According to DFT (PBEsol), BiY2O2 (I4/mmm, #139) has a cell volume per atom of 19.7 Å³/atom. According to DFT (r2SCAN), NiBaO3 (P6_3mc, #186) ([1-100] axis strained uniaxially by +0.8%) has a cell volume per atom of 13.3 Å³/atom. Experiment gives unstrained NiBaO3 (P63mc) a volume of 13.20 Å³/atom (diffraction). At the HSE06+D3(BJ) level, ZrNb2ReS8 (P3m1) (+1.6% biaxial strain in the (0001) plane) shows a cell volume per atom of 19.1 Å³/atom. According to PET-OMat-S (machine-learned potential), Al3P2As (Imm2, #44) has a cell volume per atom of 21.7 Å³/atom. According to DFT (PBEsol), NbZr (Fd-3m, #227) has a cell volume per atom of 19.4 Å³/atom. According to MS-PBEl, Zn2AsN3 (Cmc2_1, #36) has a cell volume per atom of 11.8 Å³/atom. According to DFT (PBEsol), L12 AgPt3 ([110] axis strained uniaxially by -1%) has a cell volume per atom of 15.3 Å³/atom. Experiment gives unstrained AgPt3 (Pm-3m) a volume of 14.83 Å³/atom (diffraction). At the PET-OMat-S (machine-learned potential) level, CdZnSe2 (P4/mmm, #123) shows a cell volume per atom of 21.8 Å³/atom. At the hybrid DFT (HSE06) level, Zn3HgTe4 (Pmm2, #25) shows a cell volume per atom of 30.5 Å³/atom. According to DFT (r2SCAN), Pb2ZnBeAs4 (I-42m, #121) has a cell volume per atom of 25.1 Å³/atom. According to SCAN, AlSc2N3 (I4/mmm, #139) ([001] axis strained uniaxially by +0.75%) has a cell volume per atom of 10.5 Å³/atom. According to Buckingham (force field), rutile TiO2 (P42/mnm) has a cell volume per atom of 10.1 Å³/atom. Measurements on it find a volume of 10.41 Å³/atom (diffraction). At the DFT (r2SCAN) level, FeV3 (Pm-3n, #223) shows a cell volume per atom of 12.3 Å³/atom. At the OFR2 level, NiAu (Pm-3m, #221) shows a cell volume per atom of 13.7 Å³/atom. At the WC level, B3AlP3As (Amm2, #38) (external pressure of 3 GPa) shows a cell volume per atom of 13.9 Å³/atom. At the DFT (PBEsol) level, CuNb4 (Fmmm, #69) shows a cell volume per atom of 16.4 Å³/atom.